DFT results

PBEsol gives YSb [P4/mmm] (remark: doubtful) an average volume per atom of 26.3 Å³ per atom. As measured, YSb (Fm-3m) has a volume of 29.28 Å³/atom (diffraction).
r²SCAN gives SrAuO$_2$ [Cmmm] a bulk modulus B$_0$ of 101 GPa.
rVV10 gives F [R-3m] (at 8 GPa) (remark: doubtful: two programs disagree under rVV10) a harmonic mean of the directional hole effective masses of 2.220 mₑ.
PBEsol predicts that IrSiP [Pmn2$_1$] ((010)-plane biaxial strain: -0.75%) has an average volume per atom of 14.8 Å³ per atom.